First-principles data

When Pt3Al4 (#166) is calculated with SevenNet-l3i5 (machine-learned potential), the bulk elastic modulus is 148 GPa.
We ran HSE03 on iron mononitride (#139) and found that its calculated band gap Eg is 0.00 eV.
When chromium titanium aluminum carbide (#194) (+2.25% shear strain between [11-20] and [0001]) is calculated with PET-OMat-S (machine-learned potential), the E_strained − E_unstrained is 2.204 meV per atom and the shear stress is 2.879 GPa.
When ordered PbS0.125Se0.875 (#187) is calculated with HSE06, the E_f is -0.51 eV per atom.
We ran r2SCAN on TiMoCo (#44) and found that its density of electronic states g(E) within roughly 0.2 eV on either side of the Fermi level is 1.041 states/eV per atom, its mean Fermi speed is 2.461 10⁵ m/s, its arithmetic mean of the Voigt and Reuss shear moduli is 65.02 GPa, its Young's modulus E in the Hill approximation is 176.8 GPa, its polycrystalline Poisson's ratio ν (Hill average) is 0.360 and its longitudinal sound velocity vl (polycrystalline) is 6.058 km/s.
We ran PBEsol on In5GaAs2Sb4 (#8) (+0.5% biaxial strain in the (010) plane) and found that its average volume per atom is 31.6 A^3/atom.
When SrCuMnGe2 (#119) (+2% uniaxial strain along [001]) is calculated with HSEsol, the magnetization M is 0.83 μB/atom.
When AlGeTe3 (#162) is calculated with PET-OMAD-S (machine-learned potential) (remark: doubtful: it includes the strain energy of another functional's geometry), the E_f is -0.22 eV per atom.
We ran rVV10 on iron tetrachloride (#121) and found that its density of electronic states g(E) within roughly 0.2 eV on either side of the Fermi level is 0.973 states/eV per atom, its DOS spin polarization near EF is 100 % and its max. atomic spin moment ms is 3.084 μ_B.
When Sc5Bi4S (#71) is calculated with r2SCAN, the theoretical density is 7.173 g/cc, the average nearest-neighbour interatomic distance is 2.882 angstrom, the lattice parameter a is 4.101 angstrom, the b is 5.911 angstrom, the cell parameter along the c axis is 20.88 angstrom and the ⟨d⟩ from the S site to its 6 NNs is 2.801 angstrom.
We ran LDA on LiGeN (#62) and found that its average volume per atom is 23.0 A^3/atom.
When ordered CdHf0.5Zr0.5N2 (#10) (on the lattice of Mg2HfZrN4) is calculated with r2SCAN (remark: doubtful), the harmonic mean of the directional hole effective masses is 0.582 mₑ.
When a free-standing 2D crystal of WSeTe is calculated with LDA, the electron affinity (EA) is 4.66 eV.
Measurements on ZnSiP2 (I-42d) find a band gap of 2.1 eV (chalcopyrite, earlier experiments on single crystals). When chalcopyrite-type zinc silicon phosphide is calculated with revPBE0, the calculated band gap Eg is 2.72 eV.
We ran optB86b-vdW on Li4CoSn2S7 (#5) (remark: doubtful: the result may owe much to the strain of another method's geometry) and found that its electron effective mass m* is 3.10 mₑ.
When CaCd2S3 (#12) is calculated with HSE12, the calculated band gap Eg is 2.95 eV.
We ran PBEsol on Ag3CuAl6 (#156) and found that its average volume per atom is 16.8 A^3/atom.
When Ruddlesden-Popper strontium orthostannate (#139) (at 1.5 GPa) is calculated with vdW-DF-cx, the electron effective mass m* is 0.35 mₑ.
We ran r2SCAN on Zr4W (#87) (on the lattice of Ta4W) and found that its average nearest-neighbour interatomic distance is 2.737 angstrom and its ⟨d⟩ from the Zr site to its 14 NNs is 3.036 angstrom.
When Ir3Co4Ag (#8) is calculated with PBEsol, the average volume per atom is 12.7 A^3/atom.
We ran MS0 on Ba2CdIn7 (#115) (remark: doubtful: it includes the strain energy of another functional's geometry) and found that its E_f is -0.48 eV per atom.
We ran HSE06+D3 on He (Fm-3m) (remark: doubtful: two programs disagree under rVV10) and found that its average volume per atom is 12.7 A^3/atom.
We ran PBEsol on Ca3Mg6Sb2PAs3 (#157) and found that its harmonic mean of the directional hole effective masses is 0.231 mₑ.
When ordered In0.5Ga0.375Al0.125P (#115) is calculated with PBEsol, the E_f is -0.30 eV per atom.